First-principles data

According to HSE06@PBE, Cs2Pb2Cl3Br3 (P4mm) (at 1 GPa) has a calculated bandgap energy of 2.6 eV. When CsPbBr1.5Cl1.5 (alloy, Pnma) at ambient pressure is measured, the band gap is 2.6 eV (diffuse reflectance).